Simulation summary

PtSnS4 in P2/m | PBE0@PBE | theoretical band gap 1.91 eV
3C-SiC in F-43m | HSE06@PBE | theoretical band gap 2.28 eV; vs observed: band gap = 2.2 eV (β (cubic, diamond-type))
Y2PN in P4/mmm | r2SCAN | theoretical band gap 0.00 eV
PbF4 in I4/mmm, atomically thin sheet, 1 monolayer | PBE0@PBE (remark: doubtful: the k-points may have missed a band edge, or a crossing of bands) | theoretical band gap 5.62 eV
Ga2AsSb in P3m1, (11-20) facet, 6.3-Å-thick slab | HSE06+D4 | theoretical band gap 1.05 eV; vs observed: bulk GaAs0.5Sb0.5 (alloy, F-43m): band gap = 0.81 eV
CaSrPCl in P4/mmm, (110) facet, 15.2-Å-thick slab | PBEsol | theoretical band gap 0.48 eV
TlCsClI in P4mm, (110) facet, 6.8-Å-thick slab | LDA | theoretical band gap 3.17 eV
TaNb in Cmmm, (010) surface, 4.6 Å film | PBEsol | theoretical band gap 0.00 eV
LiAsSe2 in Cc, (010) facet, 5.4-Å-thick slab | PBEsol | theoretical band gap 0.91 eV; vs observed: bulk LiAsSe2 (Cc): optical gap = 1.06 eV (at an unstated temperature)
PbSe in Cmcm, atomically thin sheet, 4 monolayers | rev-vdW-DF2 | theoretical band gap 0.89 eV; vs observed: bulk PbSe (Fm-3m): band gap = 0.27 eV (powder, diffuse reflectance)
NbVSe4 in P21/c | HSE06 | theoretical band gap 0.00 eV
Na2HCl in R-3m | PBEsol | theoretical band gap 3.90 eV